Computed values

1. CdHg2SeTe2 [P3m1]: DFT (LDA) (remark: without LO-TO splitting) maximum zone-center phonon frequency (no LO-TO splitting) 174 cm⁻¹
2. Al$_{4}$GaNAs$_{4}$ [I$\bar{4}$]: DFT (PBEsol) speed of sound (shear waves, polycrystal) 3.349 km/s, Debye temperature Θ$_{D}$ from the average sound velocity 412.4 K
3. LT-TiPtGe, ε$_{biax}$ = -1.6% in the (001) plane: DFT (PBEsol) (remark: without LO-TO splitting) maximum zone-center phonon frequency (no LO-TO splitting) 258 cm⁻¹
4. CdZn$_{2}$In$_{2}$O$_{6}$ [R3m], ε$_{biax}$ = -3% in the (11$\bar{2}$0) plane: DFT (r2SCAN) volume per atom 13.1 Å3/atom
5. LaGaZn [C2/m], at the lattice parameters of LaGaAl: DFT (PBEsol) average DOS within approximately ±0.2 eV of the Fermi level 0.710 states/eV per atom, free-carrier plasma energy averaged over all directions 3.542 eV, ρ × λ (directional average) 16.82 10⁻¹⁶ Ω m²
6. LiO$_{2}$Cl [Cmcm]: DFT (LDA) calculated band gap 2.53 eV
7. ordered Sn$_{0.125}$Ge$_{0.125}$Si$_{0.75}$ [P$\bar{4}$2m], ε$_{biax}$ = +1.2% in the (001) plane: DFT (PBEsol) (remark: doubtful: the gap is so narrow that the bands may be crossed or inverted) calculated band gap 0.12 eV
8. PbBiO$_{2}$F [P2$_{1}$/m], uniaxial strain ∥ [001]: +0.75%: DD-r2SCANH calculated direct gap E$_{g}$,dir 4.194 eV
9. CsMg4Bi3 [P4/mmm]: PBEsol+D3(BJ) formation energy from the elements -0.35 eV per atom
10. Ca$_{7}$MgSi$_{4}$ [P$\bar{4}$3m]: DFT (r2SCAN) directionally averaged lattice thermal conductivity κ$_{L}$ at 300 K 3.223 W/mK, directionally averaged lattice thermal conductivity at 300 K without isotope scattering 3.259 W/mK
11. Cu6AsN [Fm-3m]: TPSSh volume per atom 18.3 Å3/atom
12. Pb4GeSn3 [Cmm2]: r2SCAN+SOC (remark: doubtful: it includes the strain energy of another functional's geometry) formation energy from the elements 0.15 eV per atom
13. YCuP2 [I-4m2]: hybrid DFT (HSE06) formation energy from the elements -0.90 eV per atom
14. BaLaAu2As2 [P-3m1], on the lattice of BaLaNi2As2: DFT (LDA) calculated band gap 0.00 eV
15. NiCu$_{2}$Si [I$\bar{4}$m2]: DFT (PBEsol) bulk modulus B 194 GPa
16. CdAlGaSe$_{2}$Te$_{2}$ [C2]: r2SCAN50+SOC calculated direct gap E$_{g}$,dir 4.365 eV
17. Hf$_{4}$TaW$_{3}$Si$_{4}$ [I$\bar{4}$2m], ε$_{biax}$ = -2.25% in the (001) plane: hybrid DFT (HSE06) (remark: without LO-TO splitting) maximum zone-center phonon frequency (no LO-TO splitting) 394 cm⁻¹
18. CeSn$_{3}$O$_{8}$ [Pm$\bar{3}$m]: MACE-MPA-0 (machine-learned potential) formation energy from the elements -2.03 eV per atom
19. CaB$_{2}$S$_{4}$ [Cccm]: PET-OMat-S (machine-learned potential) formation energy from the elements -0.92 eV per atom
20. Ga2AlN3 [I-4m2]: hybrid DFT (HSE06) calculated band gap 3.76 eV; vs experiment: Ga2AlN3 (alloy, P63mc): band gap 4.09 eV (film, photoluminescence peak)
21. Li$_{4}$ZnN$_{2}$ [R$\bar{3}$m]: hybrid DFT (HSE06) calculated band gap 2.03 eV
22. Ga2MoVHf2 [P-4m2]: DFT (PBEsol) average DOS within approximately ±0.2 eV of the Fermi level 0.593 states/eV per atom, Hill shear modulus 56.71 GPa, isotropic Young's modulus in the Voigt–Reuss–Hill (VRH) scheme 152.5 GPa, elastic stiffness constant C$_{11}$ 196.5 GPa, elastic stiffness constant C$_{12}$ 184.6 GPa, elastic stiffness constant C$_{13}$ 101.8 GPa
23. Ga$_{2}$AlPAs$_{2}$ [I$\bar{4}$m2]: B3PW91 calculated direct gap E$_{g}$,dir 2.460 eV
24. ScSn$_{2}$TaO$_{6}$ [Amm2]: DFT (r2SCAN) electron band mass 0.39 mₑ